DFT results

[DFT (LDA)] ZrN (zirconium mononitride) in P63/mmc, (10-10) face, 8.2 Å thick: work function φ = 3.62 eV [experimental value: ZrN (Fm-3m): work function = 3.9 eV]
[DFT-PBE] VSiC2 in P3m1, P at the C position (next to 1 Si and 3 V), with 12.5% phosphorus: average DOS within approximately ±0.4 eV of the Fermi level = 0.522 states/eV per atom, spin polarization P close to the Fermi level = 0.16 %, net magnetic moment of the simulation cell (spin only) = 0.510 Bohr magnetons, largest single-site spin moment (m_max) = 0.166 Bohr magnetons
[DFT-PBE] zincblende Sn0.5Ge0.5: volume per atom = 30.6 Å3/atom
[DFT-r2SCAN] Ti2CN in R-3m, P substituting for N, 25% P: average DOS within approximately ±0.4 eV of the Fermi level = 0.333 states/eV per atom
[DFT-PBEsol] In2Cu3ScO6 in C2/m, (010) face, 4.9 Å thick: CBM depth below vacuum = 3.90 eV
[PW91] wolframite-type indium tantalate: volume per atom = 12.6 Å3/atom [experimental value: volume = 11.98 Å³/atom (diffraction)]
[PBE+D3] InBP2 in R3m, C at the P position (3-fold site), at a (0001) biaxial strain of -1% (ordered structure's axes), site fraction 1/14: average DOS within approximately ±0.4 eV of the Fermi level = 0.178 states/eV per atom
[DFT-PBEsol] ordered Sn0.5Si0.25Ge0.25O2 in Immm: B0 = 225 GPa
[DFT (LDA)] ordered MoS0.25Se1.75 in P3m1, Cl at the Se position (site 7 of 7), 1 out of 21 (remark: doubtful: it includes the strain energy of another functional's geometry): ΔE_sub = 0.42 eV
[DFT-PBE] NiPdGe in P4/nmm, (100) face, 3.6 Å thick (remark: doubtful): average DOS within approximately ±0.2 eV of the Fermi level = 0.378 states/eV per atom
[PBE+D3(BJ)] ZnSnBr6 in R3: computed band gap = 1.85 eV
[optB88-vdW] C in R-3m, sheet, 3 layers: work function φ = 4.47 eV [experimental value: C (P63/mmc): work function = 4.8 eV (film, 7 layers, Kelvin probe force microscopy in ultra-high vacuum)]
[PBE+D3(BJ)] beta-zirconium nitride chloride: length of lattice vector a = 3.602 angstrom, unit-cell parameter c = 27.53 angstrom, mass density = 4.532 g/cm³, avg. NN distance rNN = 2.335 angstrom, average layer spacing d_avg = 9.176 angstrom [experimental value: a = 3.605, c = 27.672 Å (single crystal, single-crystal X-ray diffraction)]
[DFT-PBEsol] NbSi2C3 in P3m1, (11-20) face, 7.9 Å thick: average DOS within approximately ±0.2 eV of the Fermi level = 0.252 states/eV per atom
[revPBE] ScHf3 in P63/mmc, (0001) surface, 5.0 Å film (remark: doubtful: it includes the strain energy of another functional's geometry): surface energy γ = 1.47 J m-2
[DFT-PBE] CoMnTaSc in P4mm, (110) face, 4.3 Å thick (remark: doubtful): work function φ = 3.68 eV